Simulation summary

Q: What does rVV10 give for CeNaP2Se6 (P2_1/c) (remark: in its own antiferromagnetic order)?
A: The magnetic moment is 0.0 μB/atom.

Task: estimate the SCAN result for hexagonal Mn5Si3 (P63/mcm).
Answer: magnetic moment 1.7 μB/atom

Q: What does r2SCANh give for dhcp La?
A: The magnetic moment is 0.0 μB/atom.

Q: What does revTPSS give for CeB6 (Pm-3m) (remark: in its own antiferromagnetic order)?
A: The magnetic moment is 0.0 μB/atom.

Task: estimate the revPBE+D3 result for pyrite FeS2 (Pa-3).
Answer: magnetic moment 0.0 μB/atom

Q: What does LAK give for AlB2-type CrB2?
A: The magnetic moment is 0.7 μB/atom.

Task: estimate the r2SCAN0 result for orthoferrosilite (FeSiO3) (remark: in its own antiferromagnetic order).
Answer: magnetic moment 0.0 μB/atom

Task: estimate the r2SCANh result for C15 Fe2Zr.
Answer: magnetic moment 1.3 μB/atom
In the lab, it shows a net moment of 1.05 μB/atom (at 4.2 K).

Q: What does revPBE+D3 give for EuLiPSe4 (Ama2) (remark: in its own antiferromagnetic order)?
A: The magnetic moment is 0.0 μB/atom.

Task: estimate the r²SCAN result for tetragonal GdC2 (remark: in its own antiferromagnetic order).
Answer: magnetic moment 0.0 μB/atom

Q: What does PBEsol give for Rh2FeSn (I4/mmm)?
A: The magnetic moment is 1.0 μB/atom.
Experiment gives Rh2FeSn (I4/mmm) a saturation moment per atom of 0.925 μB (tetragonally distorted Heusler, 4.2 K).

Q: What does optB88-vdW give for VRu2Si (Fm-3m) (remark: in its own antiferromagnetic order)?
A: The magnetic moment is 0.0 μB/atom.

Q: What does OFR2 give for SnMn3 (P6_3/mmc) (remark: in its own antiferromagnetic order)?
A: The magnetic moment is 0.0 μB/atom.

Q: What does AM05 give for red bronze KMo3O9 (C2/m)?
A: The magnetic moment is 0.0 μB/atom.

Q: What does revPBE give for Ir2EuSi2 (I4/mmm)?
A: The magnetic moment is 1.4 μB/atom.

Q: What does B3LYP give for skutterudite Ru4PrP12 (remark: 4f moments left out)?
A: The magnetic moment is 0.0 μB/atom.

Q: What does HSE06 give for MnGeO3 (Pbca) (remark: in its own antiferromagnetic order)?
A: The magnetic moment is 0.0 μB/atom.

Task: estimate the vdW-DF-cx result for monoclinic CrS (remark: in its own antiferromagnetic order).
Answer: magnetic moment 0.0 μB/atom

Task: estimate the HSE06 result for Sm-211 (CuSm2BaO5) (remark: in its own antiferromagnetic order; 4f moments left out).
Answer: magnetic moment 0.0 μB/atom

Q: What does revPBE give for Pt?
A: The magnetic moment is 0.0 μB/atom.

Task: estimate the rVV10 result for TiOCl (Pmmn).
Answer: magnetic moment 0.0 μB/atom

Q: What does rVV10 give for L12 Rh3Ta?
A: The magnetic moment is 0.0 μB/atom.

Task: estimate the BLYP result for W2YbLiO8 (P2/c) (remark: in its own antiferromagnetic order).
Answer: magnetic moment 0.0 μB/atom

Q: What does PBE give for A15 V3Ge?
A: The magnetic moment is 0.0 μB/atom.

Task: estimate the PBEsol result for Co2TiGa (Fm-3m).
Answer: magnetic moment 0.2 μB/atom
Experimentally, it has a saturation moment per atom of 0.1875 μB.

Task: estimate the vdW-DF3-opt2 result for Ni13Nd3B2 (P6/mmm) (remark: 4f moments left out).
Answer: magnetic moment 0.1 μB/atom
In the lab, Ni13Nd3B2 (phase not stated) shows a saturation moment per atom of 0.381 μB (4.2 K, at 9 T).

Task: estimate the revPBE result for CrSi (P2_13).
Answer: magnetic moment 0.3 μB/atom

Task: estimate the HSE06+D3 result for Rh3Ce (Pm-3m).
Answer: magnetic moment 0.0 μB/atom

Q: What does rVV10 give for Pd3Gd (Pm-3m) (remark: in its own antiferromagnetic order)?
A: The magnetic moment is 0.0 μB/atom.
When it is measured, the saturation moment per atom is 1.75 μB (cubic AuCu3 type, 1.8 K, isothermal magnetisation).

Q: What does HSEsol give for MnLiPO4 (Pnma) (remark: in its own antiferromagnetic order)?
A: The magnetic moment is 0.0 μB/atom.

Task: estimate the PBE0 result for jamesonite (FePb4Sb6S14) (remark: in its own antiferromagnetic order).
Answer: magnetic moment 0.0 μB/atom

Task: estimate the B3LYP result for Th3P4-type La3Se4.
Answer: magnetic moment 0.0 μB/atom